DFT results

At the PBEsol level, tetragonal gallium aluminum nitride GaAl2N3 (P4/nmm, No. 129) (+1.2% (110) biaxial strain) (remark: without LO-TO splitting) shows a highest phonon wavenumber at q = 0 (without LO–TO splitting) of 772 cm-1.

At the CHGNet 0.3.0 (machine-learned potential) level, triclinic lanthanum nickel oxide LaNiO4 (P-1, No. 2) shows an average volume per atom of 13.2 Å³ per atom.

At the SevenNet-l3i5 (machine-learned potential) level, tetragonal AgAl3As2Se2 (P-4m2, No. 115) (remark: without LO-TO splitting) shows a highest phonon wavenumber at q = 0 (without LO–TO splitting) of 374 cm-1.

According to PBEsol, trigonal lithium thallium hafnium fluoride LiTlHfF6 (P312, No. 149) has a lowest zone-center optical phonon frequency (negative if imaginary) of 45.17 cm-1.

According to r2SCAN, rhombohedral cadmium iron silicide Cd2Fe3Si (R-3m, No. 166) (+0.8% (0001) biaxial strain) has a lattice strain perpendicular to the (0001) planes of -0.504 %.

At the SG4 level, rhombohedral intermetallic BaRh2Sn (R-3m, No. 166) shows an average volume per atom of 24.5 Å³ per atom.

According to optB88-vdW, trigonal CaInSiH (P3m1, No. 156) (remark: without LO-TO splitting) has a highest phonon wavenumber at q = 0 (without LO–TO splitting) of 1092 cm-1.

At the r2SCAN level, rhombohedral Al5As2Bi3 (R3m, No. 160) shows a formation energy from the elements of -0.18 eV per atom.

According to r2SCAN, orthorhombic intermetallic W3Ag (Cmmm, No. 65) has a density of electronic states g(E) within roughly 0.2 eV on either side of the Fermi level of 0.599 states/eV per atom and a mean Fermi velocity ⟨vF⟩ of 5.337 10⁵ m/s.

At the PBEsol level, PdCu6Ge (P-6m2) shows a B0 of 164 GPa.

According to PBEsol, rhombohedral barium lanthanum tin oxide BaLa2SnO6 (R3, No. 146) (uniaxial strain ∥ [0001]: +3%) has a lowest zone-center optical phonon frequency (negative if imaginary) of 73.40 cm-1, an orientationally averaged electronic relative permittivity εr,∞ of 4.364, a n_avg (long-wavelength limit, mean over directions) of 2.089 and a birefringence (ne − no) of -0.064.

According to optPBE-vdW, monoclinic potassium ruthenium oxide KRuO3 (P2_1/m, No. 11) has a formation energy from the elements of -1.42 eV per atom.

At the PBEsol level, trigonal intermetallic In2AgSn2 (P-3m1, No. 164) shows a density of electronic states g(E) within roughly 0.2 eV on either side of the Fermi level of 0.385 states/eV per atom, a free-carrier plasma energy averaged over all directions of 6.684 eV, an intraband plasma frequency ωp (E ∥ ab) of 6.220 eV, a ħω_p,c of 7.527 eV, a (ρλ)_avg over directions of 12.60 10⁻¹⁶ Ω m² and an ab-plane ρ × λ of 15.04 10⁻¹⁶ Ω m².

According to BLYP, BaMgCd (P-6m2) (on the lattice of BaMgAg) has a lowest zone-center optical phonon frequency (negative if imaginary) of 70.38 cm-1.

At the r2SCAN level, triclinic ZnIn2S2TeSe (P1, No. 1) shows a hole effective mass (harmonic mean over directions) of 0.339 mₑ, a highest Gamma-point phonon wavenumber of the calculated cell of 307.2 cm-1 and an alloy formation enthalpy from the P1 parent compounds ZnIn2S2Se2 and ZnIn2S2Te2 of 3.279 meV/atom.

According to r2SCAN, tetragonal calcium aluminum antimonide CaAlSb (I4/mmm, No. 139) (in the unit cell of CaMgSb) has a mean nearest-neighbour (NN) spacing of 3.128 angstrom and a mean bond length between the Al site and its 12 nearest neighbours of 3.210 angstrom.

At the LDA level, orthorhombic Mg5S3SeTe (Imm2, No. 44) shows an average volume per atom of 24.5 Å³ per atom.

According to PBEsol, orthorhombic yttrium scandium indium nitride Y2ScInN4 (Cmmm, No. 65) (+2.4% (001) biaxial strain) has an elastic strain energy of 17.42 meV/atom and a mean in-plane stress σ∥ (positive = tensile) of 8.530 GPa.

At the r2SCAN level, Sc6YInO12 (R-3) (remark: without LO-TO splitting) shows a highest phonon wavenumber at q = 0 (without LO–TO splitting) of 662 cm-1.

According to LDA, Sn3S5Se (R3) has a hole effective mass (harmonic mean over directions) of 0.525 mₑ, a G_VRH of 25.07 GPa, a VRH Young's modulus of 62.53 GPa, a C11 of 135.7 GPa and a C12 of 36.38 GPa.

At the r2SCAN level, rhombohedral Rb3TeO3F3 (R3, No. 146) shows a formation energy from the elements of -2.14 eV per atom.

According to HSE06, rhombohedral titanium aluminum carbide Ti2AlC (R-3m, No. 166) has an average volume per atom of 13.8 Å³ per atom.

At the optB88-vdW level, triclinic HfZrTiTe3S3 (P1, No. 1) shows an average volume per atom of 26.6 Å³ per atom.

Experimentally, unstrained LuVO4 (I41/amd) has a band gap of 3.79 eV (normal-incidence reflectance maximum). At the HSE06 level, zircon-type LuVO4 (uniaxial strain ∥ [001]: +2.4%) shows a computed lowest direct band-gap energy E_dir of 4.402 eV.